Calculated properties

| crystal | space group | case | method | remark | result | experimental value |
|---|---|---|---|---|---|---|
| CrNbAs2Cl2 | P-6m2, No. 187 | - | rev-vdW-DF2 | - | formation energy from the elements -0.49 eV/atom | - |
| BiCuSeO | P4/nmm, No. 129 | under 4 GPa pressure | revPBE+D3(BJ) | - | calculated E_g^dir 0.554 eV | - |
| BaCaTi2O6 | Pmm2 | +4.5% uniaxial strain along [010], other dimensions held | r2SCAN meta-GGA | - | mean distance to the closest neighbouring atom 2.054 Å; minimum distance from O to its nearest neighbors 1.816 Å; distance from oxygen to the furthest atom in its first coordination sphere 2.115 Å | - |
| ZrSnSe4 | P-3m1, No. 164 | - | GW (G₀W₀@PBE) | - | calculated electronic band gap 0.91 eV | - |
| Ga4SeS3 | P3m1, No. 156 | - | r²SCAN+D3(BJ) | - | harmonic mean of the directional hole effective masses 0.433 m_e | - |
| MgCoO2 | P3m1, No. 156 | - | PET-OMat-S (machine-learned potential) | not the ground state; without LO-TO splitting | highest optical phonon frequency at Γ 511 1/cm | - |
| Ti3MoS2Se6 | P3m1, No. 156 | - | rev-vdW-DF2 | - | near-Fermi-level density of states (DOS, window half-width ≈ 0.4 eV) 0.337 states/eV per atom | - |
| Sn5Ge3O8 | Cm, No. 8 | under 0.5 GPa pressure | rev-vdW-DF2 | doubtful: the cell's symmetry or starting geometry may have kept it from a lower structure | a-axis lattice constant 4.893 Å; cell length b 4.638 Å; c lattice constant 23.10 Å; density 5.953 g/cm^3; mean distance to the closest neighbouring atom 2.038 Å; minimum distance from O to its nearest neighbors 1.943 Å | - |
| NaLiMn2O4 | P2, No. 3 | under uniaxial strain of -3% in the [001] direction | r2SCAN meta-GGA | - | max. atomic spin moment m_s 3.561 Bohr magnetons | - |
| Hf3SnS8 | P-3m1 | +3% biaxial strain in the (0001) plane, other dimensions held | PBE+D3(BJ) | - | CBM effective mass 0.62 m_e | - |
| GaAs (gallium arsenide) | R-3m, No. 166 | - | PET-MAD-S 1.6 (machine-learned potential) | - | mean atomic volume 23.0 Å^3/atom | GaAs (F-43m): volume 22.59 Å³/atom (diffraction) |
| Mg3Zn3SSe5 | P3m1, No. 156 | at the lattice parameters of Cd3Zn3SSe5 | GGA-PBEsol | - | harmonic mean of the directional hole effective masses 0.399 m_e | - |